Within r²SCAN, a (110) slab of Hf4Fe4Ge7 in No. 139 (remark: on the HfGe2 side of (110), with the saddle 0.49 eV below the gas) is found to have a barrier to splitting gaseous H2O in r2SCAN of 0.00 eV.

A (130) slab of SrCa3Pt in No. 65 was studied in r²SCAN, where its surface energy equals 0.50 J/m².

Within G₀W₀@r²SCAN, double perovskite Ba2YBiO6 in Fm-3m is found to have a computed band gap by G0W0 of 4.39 eV.

Within HSE, Zr3O3N2 in No. 63 is found to have a computed least direct gap of 4.24 eV, a density of 5.11 g/cm³ and an energy above competing phases of -12 meV/atom.

Within the study of adsorption in HSE06 (starting from r²SCAN's structures), a (10-10) slab of wurtzite CdS in No. 186 is found to have an adsorption energy of H by HSE06 of 1.12 eV.

Within r²SCAN+rVV10, Si3AsTe6 in P21/m is found to have a bulk modulus of 27 GPa.

B2 VMn was studied in r²SCAN, where its density equals 6.68 g/cm³, its energy above competing phases equals -53 meV/atom, its cohesive energy equals 4.17 eV/atom and its states at Fermi level equals 0.62 per eV per atom.

Within r²SCAN, a (001) slab of La3PtSn in No. 62 is found to have a surface energy of 0.84 J/m².

A (10-12) slab of UReB3 in No. 194 was studied in r²SCAN, where its work function equals 4.05 eV.

Within r²SCAN, a (110) slab of Eu3InO in No. 221 is found to have a surface energy of 0.79 J/m².

Within r²SCAN+U, a neutral vacant oxygen site (VO) in BiCoO(AsO4) in No. 2 (O-rich conditions) is found to have a formation energy of 2.66 eV.

NiAs-type ScTe was studied in r²SCAN+rVV10, where its bulk modulus equals 70 GPa.

Ac2O3 in No. 164 was studied in r²SCAN (remark: without LO-TO splitting), where its highest zone-center phonon equals 420 cm⁻¹.

A (001) slab of Mn4Co5Ga in No. 123 was studied in r²SCAN, where its adsorption energy of whole N2 in r2SCAN equals -0.27 eV.

Sr3WO6 in No. 148 was studied in r²SCAN, where its formation energy equals -2.98 eV per atom.

Within r²SCAN+rVV10, HfTa2C3 in No. 71 is found to have a formation energy of -0.88 eV per atom.

Within r²SCAN, a (111) slab of Ba6ZrO8 in No. 225 is found to have a surface energy of 0.67 J/m².

Within GGA-PBEsol, Nb5Cu in No. 123 is found to have a magnetic moment of 0.00 μB per atom.

Within r²SCAN+rVV10, a (010) slab of monoclinic YNbO4 is found to have a semilocal electron affinity of 3.60 eV and a semilocal ionisation energy of 7.71 eV.

Dy4CrGa12 in No. 229 was studied in r²SCAN (remark: 4f moments left out; the magnetic order is undecided), where its largest atomic moment equals 3.12 μB, its magnetisation equals 0.12 T, its size of the spin polarisation at Fermi level equals 11 % and its lead of parallel spins over the best other order equals -4 meV per magnetic atom.

Ag3Cd in No. 139 was studied in r²SCAN+rVV10, where its elongation of the equilibrium shape equals 1, its flatness of the equilibrium shape equals 1.01, its share of the equilibrium shape on its main form of face equals 44 %, its mean surface energy of the equilibrium shape equals 1.20 J/m², its formation energy of a 5 nm particle equals 0.106 eV per atom and its sphericity of the equilibrium shape equals 0.96.

beta-GaS in No. 194 was studied in HSE06+D3, where its volume equals 20.9 Å³ per atom. When it is measured, the volume is 21.57 Å³/atom (diffraction).

Ca8La8MnFe8Sn7O48 in No. 1 was studied in r²SCAN+U, where its volume equals 12.3 Å³ per atom.

Na2Ni3O5 in No. 12 was studied in r²SCAN+U, where its density equals 5.13 g/cm³, its energy above competing phases equals 33 meV/atom and its states at Fermi level equals 0.18 per eV per atom.

Within HSEsol, Pb3SnTe4 in No. 160 (without spin polarization) is found to have a volume of 33.1 Å³ per atom.

Within HSE, Si2N3H in Cmc21 is found to have a computed band gap of 6.70 eV.

Li2Ga2GeS6 in No. 43 was studied in r²SCAN, where its formation energy equals -0.94 eV per atom.

Within RPBE, a (201) slab of Nb3B2 in No. 127 is found to have an adsorption energy of N by RPBE of -1.46 eV.

Within r²SCAN+rVV10, olivine-type Mg2SnSe4 is found to have a shear modulus of 24 GPa and a Young's modulus of 61 GPa.

Ca2AlGe2 in No. 72 was studied in r²SCAN, where its computed band gap equals 0.00 eV.

Ba3Co(CN)3 in P63/m (temperature: 300, carriers: electrons, doping: 19) was studied in r²SCAN, where its longitudinal modulus, as AMSET was given it equals 89 GPa.

Within r²SCAN, interstitial zinc (Zn_i) in CuGa5O8 in No. 216 is found to have a change of the cell's net moment with one Zn atom added of 0.00 μB.